DFT results

Within DFT (LDA), BiSbTe3 (P3m1) (at 0.5 GPa) (remark: doubtful: the gap is so narrow that the bands may be crossed or inverted) is found to have a calculated smallest direct gap of 0.130 eV.

Experimentally, CdZn3O4 (alloy, P63mc) has a band gap of 2.46 eV (film, near-band-edge luminescence). Within DFT (r2SCAN), CdZn3O4 (I-42m) is found to have a calculated smallest direct gap of 0.689 eV.

Experiment gives AlN (F-43m) a smallest direct gap of 5.93 eV (film, spectroscopic ellipsometry). Within DFT-PBEsol, zinc-blende aluminium nitride (uniaxial [111] strain of +1.5%, laterally clamped) is found to have a calculated smallest direct gap of 3.746 eV.

Within DFT-PBEsol, TlInTi2S6 (Pmm2) (remark: doubtful: the gap is so narrow that the bands may be crossed or inverted) is found to have a calculated smallest direct gap of 0.303 eV.